| formula | symmetry | system | theory | remark | result | experiment |
|---|---|---|---|---|---|---|
| Cd2MgSe2Te | P3m1 | - | LDA | - | volume 28.5 Å³/atom | - |
| tetragonal Sc2LiGa2 | P4/mbm | - | SevenNet-l3i5 (machine-learned potential) | doubtful: it relaxed to a cell whose proportions differ from the given one's by over 8% | volume 19.7 Å³/atom | - |
| Ni3Pd | I4/mmm | - | GGA-PBEsol | - | volume 11.5 Å³/atom | - |
| tetragonal Sr2FeTaO6 | P4/mmm | - | r²SCAN | - | D(E) averaged from about 0.2 eV below to about 0.2 eV above EF 0.144 states/eV per atom; DOS spin polarization near EF -67.53 % | - |
| tetragonal V4AlSn | I422 | - | r²SCAN | - | stiffness matrix element C33 289.7 GPa; stiffness matrix element C44 31.12 GPa; Poisson's ratio (Voigt–Reuss–Hill average) 0.396; longitudinal acoustic velocity (polycrystalline average) 5.391 km s⁻¹; isotropic aggregate VS 2.233 km s⁻¹; elastic-constant Debye temperature TD 300.8 K | - |
| monoclinic Zn2P2O7 | P21/c | - | r²SCAN | - | theoretical density 4.202 g/cm³; mean distance to the closest neighbouring atom 1.609 angstrom; a 6.967 angstrom; b 8.301 angstrom; c 9.051 angstrom; lattice angle β of the conventional cell 113.1 deg | Zn2P2O7 (α, C2/c): density = 4.1 g/cm³ (directly measured density) |
| trigonal PbCdSnS3 | P3m1 | - | PET-OMAD-S (machine-learned potential) | - | bulk modulus 63 GPa | - |
| hexagonal BaCaNH | P63mc | - | r²SCAN | - | median of the optical transition energies 4.847 eV | - |
| tetragonal SiZr3O8 | P-4m2 | - | MACE-MPA-0 (machine-learned potential) | - | formation energy from the elements -3.02 eV per atom | - |
| Ni5Cu7 | P3m1 | - | MACE-MPA-0 (machine-learned potential) | - | G_Hill 61.10 GPa; Young's modulus E in the Hill approximation 162.0 GPa; stiffness matrix element C11 250.2 GPa; stiffness matrix element C12 134.8 GPa; stiffness matrix element C13 84.46 GPa; stiffness matrix element C33 284.2 GPa | - |
| triclinic Mg3ZnAl2P2N8 | P1 | - | HSE06 | - | volume 10.6 Å³/atom | - |
| triclinic AgCdInSe3 | P1 | Cm configuration, 71% heteroatomic pairs | TPSSh | - | theoretical band-gap energy 0.60 eV | - |
| Ti2Ru6C | Fm-3m | - | GGA-PBEsol | - | formation energy from the elements -0.28 eV per atom | - |
| tetragonal Cu2ZnSnS4 | I-4 | (110) in-plane biaxial strain of +2.4% | BEEF-vdW | - | volume 21.5 Å³/atom | unstrained Cu2ZnSnS4 (I-4): volume = 20.02 Å³/atom (293 K, diffraction) |
| rhombohedral Pt | R-3m | - | SOGGA | - | volume 14.9 Å³/atom | Pt (Fm-3m): volume = 15.09 Å³/atom (diffraction) |
| rhombohedral SbNiH6 | R-3 | external pressure of 3 GPa | HSE06 | - | D(E) averaged from about 0.2 eV below to about 0.2 eV above EF 0.142 states/eV per atom | - |
| cubic TiAl7 | Fm-3m | - | SevenNet-l3i5 (machine-learned potential) | - | bulk modulus 95 GPa | - |
| trigonal Y3P2Bi | P-3m1 | external pressure of 2 GPa | GGA-PBEsol | - | D(E) averaged from about 0.4 eV below to about 0.4 eV above EF 0.291 states/eV per atom | - |
| trigonal BiGaSeO6 | P312 | using the BiGaTeO6 cell parameters | HSE06 | - | stiffness matrix element C44 57.49 GPa; Poisson's ratio (Voigt–Reuss–Hill average) 0.289; longitudinal acoustic velocity (polycrystalline average) 5.435 km s⁻¹; isotropic aggregate VS 2.960 km s⁻¹; elastic-constant Debye temperature TD 420.0 K | - |
| TiAs2O6F2 | P-3m1 | - | r2SCAN+D3(BJ) | doubtful | harmonic average of the effective mass of holes over crystal directions 2.042 m0 | - |
| tetragonal TiNbO4 | I-4m2 | using the HfNbO4 cell parameters | r²SCAN | - | theoretical band-gap energy 0.00 eV | - |
| tetragonal HfPdAgAl | P-42m | - | GGA-PBEsol | doubtful | total energy with respect to the F-43m-ordered phase 1.851 meV atom⁻¹ | - |
| hexagonal Ni2Ge | P-62m | (0001) in-plane biaxial strain of +2% | GGA-PBEsol | - | volume 11.7 Å³/atom | - |
| trigonal V2Cu | P-3m1 | - | r²SCAN | - | volume 12.8 Å³/atom | - |
| orthorhombic BiNS2F6 | Cmmm | - | r2SCAN+D3(BJ) | doubtful: two programs disagree under rev-vdW-DF2 | volume 16.8 Å³/atom | - |
| trigonal Cd6S2SeTe3 | P3m1 | +1% [0001] uniaxial strain | mTASK | - | theoretical min. direct gap 1.536 eV | - |
| rhombohedral Ca2IrZnO6 | R3 | - | MACE-MPA-0 (machine-learned potential) | - | stiffness matrix element C44 28.70 GPa; Poisson's ratio (Voigt–Reuss–Hill average) 0.357; longitudinal acoustic velocity (polycrystalline average) 5.004 km s⁻¹; isotropic aggregate VS 2.361 km s⁻¹; elastic-constant Debye temperature TD 343.0 K | - |
| rhombohedral In2Ga5P7 | R3m | - | r²SCAN | - | harmonic average of the effective mass of holes over crystal directions 0.315 m0 | - |
| rhombohedral Sn5C4O | R-3m | - | r²SCAN | - | D(E) averaged from about 0.2 eV below to about 0.2 eV above EF 0.182 states/eV per atom; stiffness matrix element C11 279.5 GPa; stiffness matrix element C12 81.82 GPa; stiffness matrix element C13 54.87 GPa; stiffness matrix element C33 282.0 GPa; stiffness matrix element C44 18.75 GPa | - |
| pyrite-type GeN2 | Pa-3 | -2% [111] uniaxial strain | HSE06 | - | a 4.635 angstrom; theoretical density 6.718 g/cm³; mean distance to the closest neighbouring atom 1.621 angstrom; shortest center-to-vertex distance in the Ge coordination polyhedron 1.984 angstrom; longest center-to-vertex distance in the Ge coordination polyhedron 1.998 angstrom; average transverse strain 0.284 % | unstrained GeN2 (Pa-3): a = 4.67 Å |
| monoclinic Ga3Al2N4Sb | Cm | - | GGA-PBEsol | - | D(E) averaged from about 0.2 eV below to about 0.2 eV above EF 0.175 states/eV per atom | - |
| orthorhombic YScZr6Cu4 | Amm2 | - | r2SCAN+D3(BJ)-ATM | - | D(E) averaged from about 0.4 eV below to about 0.4 eV above EF 0.895 states/eV per atom | - |